With DFT (PBEsol), we obtain for rhombohedral SnBaSc₂O₆ (No. 146) a static dielectric constant of 17.
With DFT (r2SCAN), we obtain for cubic CdFrCl₃ (No. 221) (shear strain of +1.5% between the [110] and [001] directions) a static dielectric constant of 10.
Calculations on monoclinic Zn₄AsPN₆ (No. 8) ((010) plane strained biaxially by +1%) with DFT (r2SCAN) yield a static dielectric constant of 11.
Calculations on monoclinic Ca₂P₂O₇ (No. 12) with r²SCAN+D3(BJ) yield a static dielectric constant of 7. Experiment gives Ca2P2O7 (α, P21/c) a static permittivity of 7.8 (ceramic, microwave frequency).
With DFT (r2SCAN), we obtain for rhombohedral Y₃LaSr₃O₉ (No. 146) (at the lattice parameters of Ba₃LaY₃O₉) a static dielectric constant of 26.
With DFT (r2SCAN), we obtain for rhombohedral CsClF₆ (No. 148) a static dielectric constant of 9.
With DFT (r2SCAN), we obtain for rhombohedral RhAg₂RbF₆ (No. 148) ((112̄0) plane strained biaxially by +1.6%) a static dielectric constant of 6.
Calculations on orthorhombic LaGaO3 (Pnma) (-0.75% biaxial strain in the (001) plane) with DFT (r2SCAN) yield a static dielectric constant of 26. In experiments on LaGaO3 (Pnma), the static permittivity is 27 (by microwave measurement, on a polycrystal).
Calculations on tetragonal SnIn₂ZnP₄ (No. 121) with DFT (PBEsol) (remark: doubtful) yield a static dielectric constant of 15.
With DFT (PBEsol), we obtain for scheelite VScO₄ ((110) plane strained biaxially by -2%) a static dielectric constant of 25.
Calculations on triclinic Ga₄Se₃S₅ (No. 1) ((001) plane strained biaxially by -1.2%) with DFT (r2SCAN) yield a static dielectric constant of 9.
Calculations on cubic PbCa₃F₈ (No. 221) ((001) plane strained biaxially by +1.6%) with DFT (r2SCAN) yield a static dielectric constant of 11.
With DFT (PBEsol), we obtain for rhombohedral ZrGe₃Si₂N₈ (No. 166) (remark: doubtful) a static dielectric constant of 45.
Calculations on rhombohedral TaLaSr₂O₆ (No. 148) with DFT (PBEsol) yield a static dielectric constant of 42. As measured, Sr(La0.5Ta0.5)O3 (alloy, P21/c) has a static permittivity of 27.1 (ceramic, at 8.4 GHz).
With DFT (PBEsol), we obtain for monoclinic Rh₂AlAu₃S₆ (No. 12) a static dielectric constant of 13.
Calculations on rhombohedral YAsO₃ (No. 160) with DFT-LDA yield a static dielectric constant of 7.